{"formula": "CuCa2F8", "sg": "C2/m, monoclinic", "case": "+3% (010) biaxial strain", "xc": "SevenNet-l3i5 (machine-learned potential)", "average volume per atom [Å³ per atom]": 14.1}
{"formula": "Mg4ZnCdO6", "sg": "C2", "case": "-1% uniaxial strain along [010]", "xc": "PET-MAD-S 1.6 (machine-learned potential)", "average volume per atom [Å³ per atom]": 10.0}
{"formula": "C11H6ClO3P", "sg": "P-1", "experiment": "volume = 11.48 Å³/atom (143 K, diffraction)", "xc": "rVV10", "average volume per atom [Å³ per atom]": 11.1}
{"formula": "TaBiS4", "sg": "P2/m, monoclinic", "xc": "BEEF-vdW", "average volume per atom [Å³ per atom]": 25.8}